Simulation summary

## Li8Ag4Bi3Sb in P-43m
MACE-MPA-0 (machine-learned potential) results
remark: doubtful: the cell and its end members may not have kept one structure
ΔH_mix relative to Li2AgBi (F-43m) and Li2AgSb (F-43m): 2.332 meV/atom

## ordered Al0.5Ga0.5N (100) in P-4m2, slab thickness = 11.0 Å
DFT-r2SCAN results
⟨d_NN⟩: 1.876 Å
film thickness measured between the outermost atomic centers: 9.455 Å
separation of the closest pair of atoms: 1.784 Å

## CdZnSiO4 in Imma
MACE-MPA-0 (machine-learned potential) results
polycrystalline shear modulus in the Voigt-Reuss-Hill approximation: 49.41 GPa
E_VRH: 134.3 GPa
maximum phonon frequency at Γ (simulation cell): 771.5 1/cm
polycrystalline Poisson's ratio ν (Hill average): 0.359
longitudinal wave velocity of the polycrystalline aggregate: 6.260 km/s
transverse wave speed c_T in a polycrystalline solid: 2.935 km/s

## cubic Laves phase cerium dialuminide
DFT-PBE results
electronic density of states near the Fermi level (within about 0.4 eV): 1.840 states/eV per atom
spin polarisation near the Fermi level: 43.85 %
maximum spin magnetic moment on a single atom: 0.654 μ_B
experiment: ordered moment 0.89 μB (for Ce, maximum value in modulated-moment structure)

## trinickel tetrasulfide in Fd-3m
DFT-PBE results
electronic density of states near the Fermi level (within about 0.4 eV): 0.607 states/eV per atom

## In4NP2As (11-20) in R3m, slab thickness = 6.1 Å
PET-OMat-S+D3(BJ) (machine-learned potential) results
surface energy: 0.72 J/m2

## HfTaSe3Te in Pm, neutral Se vacancy (site 5 of 6), 24-atom cell
r²SCAN+D3(BJ) results
electronic density of states near the Fermi level (within about 0.4 eV): 0.352 states/eV per atom

## lanthanum titanium trioxide in I4/mcm
DFT (LDA) results
theoretical band gap: 0.00 eV
experiment: LaTiO3 (orthorhombic perovskite, Pnma): band gap 0.2 eV (Mott gap)

## ZnSnAs2 in P3m1, (11-20) surface, 8.4 Å film
PET-MAD-S 1.6 (machine-learned potential) results
surface energy: 0.57 J/m2

## Hf2CN in P-3m1, neutral missing carbon atom (v_C), simulation box of 36 atoms
DFT-r2SCAN results
mean radial displacement of the defect's first coordination shell (positive outward): 0.096 Å
maximum host-atom displacement: 0.142 Å

## HfZrSi2 in Pmc21, (010) surface, 5.3 Å film
PW91 results
vacuum work function: 4.01 eV

## disodium telluride (010) in Pnma, slab thickness = 7.2 Å
PBE0@PBE results
electron affinity χ: 2.45 eV

## ordered AlP0.5As0.5 (11-20) in R-3m, slab thickness = 16.4 Å
DFT (LDA) results
vacuum work function: 4.89 eV

## ZrTiSi2 in Pmn21, (100) surface, 3.7 Å film
DFT (LDA) results
vacuum work function: 4.26 eV

## HfPt3Se4Te4 in P3m1, sheet, 1 layer
DFT (LDA) results
remark: doubtful
E_vac − E_VBM: 5.52 eV

## titanium disulphide in P63/mmc, freestanding sheet, thickness 1 layer
PBE+D3(BJ) results
theoretical band gap: 0.75 eV
experiment: TiS2 (P-3m1): band gap 1.0 eV (film, 1 layer, ARPES)

## In2PAs in Pmn21
DFT-PBEsol results
polycrystalline shear modulus in the Voigt-Reuss-Hill approximation: 28.13 GPa
E_VRH: 72.98 GPa
polycrystalline Poisson's ratio ν (Hill average): 0.297
empirical-model Hv: 4.248 GPa
longitudinal wave velocity of the polycrystalline aggregate: 4.324 km/s
transverse wave speed c_T in a polycrystalline solid: 2.322 km/s

## WMo2Si6 in C222, neutral silicon-on-tungsten antisite (Si_W), relative to the pure elements, supercell of 36 atoms
DFT (LDA) results
remark: doubtful: it includes the strain energy of another functional's geometry
defect formation enthalpy ΔH_f: 4.38 eV

## chalcopyrite BeSnAs2 in I-42d, (110) surface, 11.9 Å film
r²SCAN+rVV10 results
remark: doubtful: it includes the strain energy of another functional's geometry
surface energy: 0.98 J/m2

## Co in Fm-3m, (111) surface, 14.2 Å film
PET-OMat-S (machine-learned potential) results
surface energy: 2.06 J/m2
experiment: Co (Fm-3m): mean surface energy 2.282 J/m² (high temperature, near melting point)

## ordered Al0.25Ga0.75P0.25As0.5Sb0.25 in Cm
PET-OMat-S (machine-learned potential) results
bulk modulus B: 59 GPa

## rutile magnesium difluoride (110) in P42/mnm, slab thickness = 16.4 Å
PBE0 results
theoretical band gap: 8.94 eV
experiment: bulk MgF2 (P42/mnm): band gap 12.4 eV (reflectance)

## PdNiSi2 in Pmc21, (010) surface, 17.8 Å film
DFT-PBE results
vacuum work function: 4.30 eV

## MnCuInAl (110) in P4mm, slab thickness = 8.4 Å
DFT-PBE results
remark: doubtful
spin polarisation near the Fermi level: -39.96 %

## CsNdTe2 in R-3m
DFT-PBEsol results
remark: not the ground state
magnetization M: 0.75 μB per atom

## C in Fd-3m, (111) surface, 22.6 Å film, hydrogen-capped
r²SCAN+rVV10 results
remark: doubtful: it includes the strain energy of another functional's geometry
surface energy referenced to the bulk and molecular H2: -0.696 J/m2

## CdSnSi2O7 in C2
MACE-MPA-0 (machine-learned potential) results
Debye temperature derived from elastic moduli: 507.2 K

## La2SO6 in C2/c
PBE+D3 results
remark: doubtful: it includes the strain energy of another functional's geometry
heat of formation: -2.80 eV/atom

## ordered TaWSe2.5Te1.5 in P3m1, selenium-site phosphorus (P_Se) (site 2 of 5), 1 out of 15
PBE+D3(BJ) results
remark: doubtful
electronic density of states near the Fermi level (within about 0.4 eV): 0.460 states/eV per atom

## CrGaO3 in R3c
DFT-r2SCAN results
maximum spin magnetic moment on a single atom: 2.900 μ_B

## Mg3Ag in Immm
MACE-MPA-0 (machine-learned potential) results
polycrystalline shear modulus in the Voigt-Reuss-Hill approximation: 15.63 GPa
E_VRH: 41.98 GPa
maximum phonon frequency at Γ (simulation cell): 262.5 1/cm
polycrystalline Poisson's ratio ν (Hill average): 0.343
longitudinal wave velocity of the polycrystalline aggregate: 4.212 km/s
transverse wave speed c_T in a polycrystalline solid: 2.061 km/s

## SrPd2BiP in I4mm
DFT (LDA) results
remark: doubtful: it includes the strain energy of another functional's geometry
heat of formation: -0.68 eV/atom